Computed values

Calculations on HfRuAl2 in F-43m, cubic (cell parameters taken from TiRuAl2) with PBEsol yield a calculated smallest direct gap of 0.257 eV.

With PBEsol, we obtain for SrSc2O4 (strontium scandate) in P21/m, monoclinic a calculated smallest direct gap of 3.988 eV.

With LAK, we obtain for SrMgCdN2 in I4mm, tetragonal a calculated smallest direct gap of 0.336 eV.

With r2SCAN0, we obtain for Sr2GeO4 in Ama2 a calculated smallest direct gap of 6.050 eV.

With DD-RSH-CAM, we obtain for BaCF in C2/m, monoclinic (under biaxial strain of -1.2% in the (001) plane) a calculated smallest direct gap of 6.787 eV.

With HSE06, we obtain for RbCdBiBr3Cl3 in P1, triclinic a calculated smallest direct gap of 4.665 eV, a shear modulus (Hill average) of 4.68 GPa, a Young's modulus (Hill average) of 12.46 GPa, a Poisson's ratio (Hill average) of 0.330, a longitudinal speed of sound in a polycrystal of 2.214 km/s and a transverse speed of sound in a polycrystal of 1.115 km/s.

Calculations on ordered Rb0.5K0.5AsF4 in C2, monoclinic with HSE06 yield a calculated smallest direct gap of 6.410 eV.

With BLYP, we obtain for HfSeH2 in R3m, rhombohedral (under biaxial strain of -2.25% in the (0001) plane) a calculated smallest direct gap of 1.027 eV.

With HSE06, we obtain for CaAs2O6 in P-31m, trigonal a calculated smallest direct gap of 5.727 eV.

With r2SCAN, we obtain for In3Al2NP4 in R3m (remark: doubtful: the gap is so narrow that the bands may be crossed or inverted) a calculated smallest direct gap of 0.026 eV.

With HSE06, we obtain for ordered Rb0.5K0.5O in C2/c, monoclinic (uniaxial [001] strain of +2.25%, laterally clamped) a calculated smallest direct gap of 3.637 eV, an energy relative to the unstrained cell of 1.500 meV/atom and a uniaxial stress, positive in tension of 1.021 GPa.

With HSE06, we obtain for ordered Ge0.2Si0.8 in I-4m2, tetragonal (at a pressure of 1.5 GPa) a calculated smallest direct gap of 1.030 eV.

Calculations on InAu2AsS4 in P1, triclinic (cell parameters taken from InAu2AsSe4) with GW (G0W0 from PBE) yield a calculated smallest direct gap of 2.256 eV.

With HISS, we obtain for alpha-zinc diphosphide (under biaxial strain of +2% in the (001) plane) a calculated smallest direct gap of 2.386 eV. In experiments on unstrained ZnP2 (P43212), the smallest direct gap is 2.46 eV (at an unstated temperature).

Calculations on GaAlB2N4 in Amm2 (-1.5% biaxial strain in the (001) plane) with SCAN yield a calculated smallest direct gap of 3.835 eV.

With r2SCAN+D3(BJ)-ATM, we obtain for Zn2GeTe4 in I-42m, tetragonal a calculated smallest direct gap of 1.228 eV.